{"formula": "beta-quartz GeO2", "xc": "AFQMC", "E_coh per atom [eV atom⁻¹]": 4.905, "experiment": "GeO2 (tetragonal, P42/mnm): cohesive energy 4.9919 eV per atom (0 K)"}
{"formula": "MgS", "sg": "F-43m, No. 216", "xc": "AFQMC", "E_coh per atom [eV atom⁻¹]": 3.984, "experiment": "MgS (Fm-3m): cohesive energy 4.04 eV per atom (with the zero-point energy taken out)"}